Simulation summary

Q: What does HSE06 give for a neutral oxygen vacancy defect (Va_{O}) (4-fold site) in monoclinic Mg₂V₂O₇ [C2/m] (33-atom cell)?
A: The computed widest DOS gap near the Fermi level EF is 2.409 eV, the computed E_LUMO − E_HOMO is 2.409 eV, the total magnetization of the cell is 2 μB and the maximum local spin moment is 0.761 μB.

Q: What does DSH give for substitutional indium on the calcium site (In_{Ca}) in orthorhombic Ca₂Al₂O₅ [Ima2] (1 in 8)?
A: The computed widest DOS gap near the Fermi level EF is 2.945 eV, the computed E_LUMO − E_HOMO is 2.395 eV, the total magnetization of the cell is 1 μB and the maximum local spin moment is 0.269 μB.

Measurements on undoped MgMoO4 (C2/m) find a band gap of 4.97 eV (single crystal, optical absorption edge).
Task: estimate the vdW-DF3-opt2 result for S substituting for O (3-fold site) in MgMoO4 [Cmcm] (1 in 24).
Answer: computed widest DOS gap near the Fermi level EF 3.127 eV and computed E_LUMO − E_HOMO 3.127 eV

Task: estimate the HSE06 result for a neutral zirconium vacancy defect (Vac_{Zr}) in a sheet of ordered Hf₀.₅Zr₀.₅S₀.₅Se₁.₅ (48-atom cell).
Answer: computed widest DOS gap near the Fermi level EF 1.625 eV and computed E_LUMO − E_HOMO 1.625 eV

Q: What does DD-PBE0 give for a neutral selenium vacancy defect (Vac_{Se}) in tetragonal Li₂HgSiSe₄ [I4̄2m] (32-atom cell)?
A: The computed widest DOS gap near the Fermi level EF is 1.929 eV and the computed E_LUMO − E_HOMO is 1.929 eV.

Q: What does HSE12s give for tetragonal BiSeO [I4/mmm]?
A: The computed widest DOS gap near the Fermi level EF is 1.040 eV and the computed E_LUMO − E_HOMO is 1.040 eV.

Q: What does HSE06 give for substitutional thallium on the cesium site (Tl_{Cs}) in tetragonal Cs₂SrF₄ [I4/mmm] (1 in 10)?
A: The computed widest DOS gap near the Fermi level EF is 6.655 eV and the computed E_LUMO − E_HOMO is 6.655 eV.

Experimentally, undoped InSe (layered bulk crystal, polytype not specified, R3m) has a band gap of 1.35 eV (optical transmission).
Task: estimate the DD-RSH-CAM result for substitutional gold on the indium site (Au_{In}) (site 2 of 2) in gamma-InSe [R3m] (12.5% Au) (remark: doubtful).
Answer: computed widest DOS gap near the Fermi level EF 0.673 eV

Q: What does HSE06 give for orthorhombic KTl [Cmce]?
A: The computed widest DOS gap near the Fermi level EF is 0.351 eV and the computed E_LUMO − E_HOMO is 0.351 eV.

Q: What does evGW0@r²SCAN give for trigonal ordered Cs₀.₅Rb₀.₅CdSb [P3̄m1]?
A: The computed widest DOS gap near the Fermi level EF is 0.727 eV and the computed E_LUMO − E_HOMO is 0.727 eV.

Task: estimate the HSE06+D3(BJ) result for neutral antisite tellurium on the selenium sublattice (Te_{Se}) (site 3 of 3) in a sheet of ordered PtSe₁.₅Te₀.₅ (24-atom cell).
Answer: computed widest DOS gap near the Fermi level EF 0.811 eV and computed E_LUMO − E_HOMO 0.811 eV

Task: estimate the HSE06 result for a neutral sulfur vacancy defect (Vac_{S}) (next to 4 Hg) in tetragonal CdHg₂S₃ [I4̄m2] (30-atom cell).
Answer: computed widest DOS gap near the Fermi level EF 1.623 eV and computed E_LUMO − E_HOMO 1.623 eV

Task: estimate the r²SCANh result for tetragonal RbMnCl₂Br [I4/mcm].
Answer: computed widest DOS gap near the Fermi level EF 4.884 eV, computed E_LUMO − E_HOMO 4.884 eV and maximum local spin moment 4.520 μB

Q: What does DD-r²SCANH give for triclinic PbSn₂S₃ [P1̄]?
A: The computed widest DOS gap near the Fermi level EF is 1.701 eV and the computed E_LUMO − E_HOMO is 1.701 eV.

Measurements on undoped Nb2O5 (amorphous) find a band gap of 3.4 eV.
Task: estimate the TASK result for substitutional cobalt on the niobium site (Co_{Nb}) in monoclinic Nb₂O₅ [C2/m] (25% Co) (remark: doubtful: the cells may be in different spin or electronic states, so their differences needn't come from the stated change).
Answer: computed widest DOS gap near the Fermi level EF 0.466 eV and computed E_LUMO − E_HOMO 0.102 eV

Task: estimate the optB88-vdW result for substitutional gallium on the zinc site (Ga_{Zn}) in orthorhombic Sr₂ZnSb₂ [Cmc2₁] (1 in 6).
Answer: computed widest DOS gap near the Fermi level EF 0.248 eV and computed E_LUMO − E_HOMO 0.000 eV

Q: What does r²SCANh give for substitutional silver on the cadmium site (Ag_{Cd}) in rhombohedral NiCdF₆ [R3̄] (1 in 4) (remark: doubtful)?
A: The computed widest DOS gap near the Fermi level EF is 0.842 eV.

Q: What does HSE06 give for substitutional zirconium on the barium site (Zr_{Ba}) (4-fold site) in palmierite-type Ba₃Nb₂O₈ (1 in 6) (remark: doubtful: the moment doesn't fit the electron count, so bands are partly filled on this k-mesh)?
A: The computed widest DOS gap near the Fermi level EF is 3.984 eV, the computed E_LUMO − E_HOMO is 0.000 eV, the total magnetization of the cell is 1 μB and the maximum local spin moment is 0.358 μB.

Task: estimate the PBE0 result for a neutral indium vacancy defect (Vac_{In}) (site 2 of 6) in trigonal In₆PAs₄Sb [P3m1] (36-atom cell) (remark: doubtful: the moment doesn't fit the electron count, so bands are partly filled on this k-mesh).
Answer: computed widest DOS gap near the Fermi level EF 0.379 eV, computed E_LUMO − E_HOMO 0.000 eV, total magnetization of the cell 2 μB and maximum local spin moment 0.393 μB

In experiments on ZnSnP2 (I-42d), the band gap is 1.66 eV (298 K, direct).
Task: estimate the HISS result for chalcopyrite ZnSnP₂.
Answer: computed widest DOS gap near the Fermi level EF 2.230 eV and computed E_LUMO − E_HOMO 2.230 eV

Task: estimate the r2SCAN result for tetragonal ordered Rb₀.₅K₀.₅MgH₃ [P4/mmm].
Answer: computed widest DOS gap near the Fermi level EF 3.035 eV and computed E_LUMO − E_HOMO 3.035 eV

In the lab, Ba2BiTaO6 (R-3) shows a band gap of 3.2 eV (film, 40 nm, optical absorption).
Q: What does HSE03 give for substitutional aluminum on the tantalum site (Al_{Ta}) in rhombohedral Ba₂BiTaO₆ [R3̄] (1 in 4)?
A: The computed widest DOS gap near the Fermi level EF is 1.641 eV and the computed E_LUMO − E_HOMO is 0.825 eV.

Q: What does DD-RSH-CAM give for neutral antisite magnesium on the zinc sublattice (Mg_{Zn}) (site 1 of 2) in monoclinic Mg₃Zn₄O₇ [C2/m] (42-atom cell)?
A: The computed widest DOS gap near the Fermi level EF is 5.865 eV and the computed E_LUMO − E_HOMO is 5.865 eV.

Task: estimate the HSE06 result for substitutional phosphorus on the sulfur site (P_{S}) in orthorhombic AgHgSBr [Pmma] (1 in 8).
Answer: computed widest DOS gap near the Fermi level EF 1.804 eV and computed E_LUMO − E_HOMO 0.000 eV

Task: estimate the SOGGA11 result for the neutral germanium self-interstitial (Geᵢ) in cubic Ca₆GeO₈ [Fm3̄m] (30-atom cell).
Answer: computed widest DOS gap near the Fermi level EF 2.241 eV and computed E_LUMO − E_HOMO 0.412 eV

Q: What does HSE06 give for a neutral bromine vacancy defect (Vac_{Br}) (site 2 of 3) in monoclinic Sr₄BiBr₅ [C2/m] (30-atom cell)?
A: The computed widest DOS gap near the Fermi level EF is 0.782 eV, the computed E_LUMO − E_HOMO is 0.782 eV, the total magnetization of the cell is 1 μB and the maximum local spin moment is 0.034 μB.

Q: What does TASK give for C substituting for N (next to 6 Sc) in Sc2In2GaN5 [R3m] (20% C)?
A: The computed widest DOS gap near the Fermi level EF is 0.698 eV and the computed E_LUMO − E_HOMO is 0.000 eV.

Task: estimate the HSE06 result for monoclinic CaGaI₃ [C2/m].
Answer: computed widest DOS gap near the Fermi level EF 3.735 eV and computed E_LUMO − E_HOMO 3.735 eV

Task: estimate the LDA result for substitutional manganese on the iron site (Mn_{Fe}) in orthorhombic RbFeS₂ [Immm] (1 in 8).
Answer: computed widest DOS gap near the Fermi level EF 0.310 eV and computed E_LUMO − E_HOMO 0.000 eV

Task: estimate the HSE06 result for a neutral aluminum vacancy defect (Vac_{Al}) (site 2 of 3) in monoclinic ordered In₀.₂Ga₀.₂Al₀.₆N [Cm] (30-atom cell).
Answer: computed widest DOS gap near the Fermi level EF 1.211 eV, computed E_LUMO − E_HOMO 0.773 eV, total magnetization of the cell 3 μB and maximum local spin moment 0.592 μB

Q: What does DD-PBE0 give for BaSr8As6 [R-3]?
A: The computed widest DOS gap near the Fermi level EF is 1.147 eV and the computed E_LUMO − E_HOMO is 1.147 eV.

When ZnGa2Se4 (I-4) is measured, the band gap is 2.2 eV (defect chalcopyrite, 298 K, approximate).
Task: estimate the LDA result for defect chalcopyrite ZnGa₂Se₄.
Answer: computed widest DOS gap near the Fermi level EF 1.328 eV and computed E_LUMO − E_HOMO 1.328 eV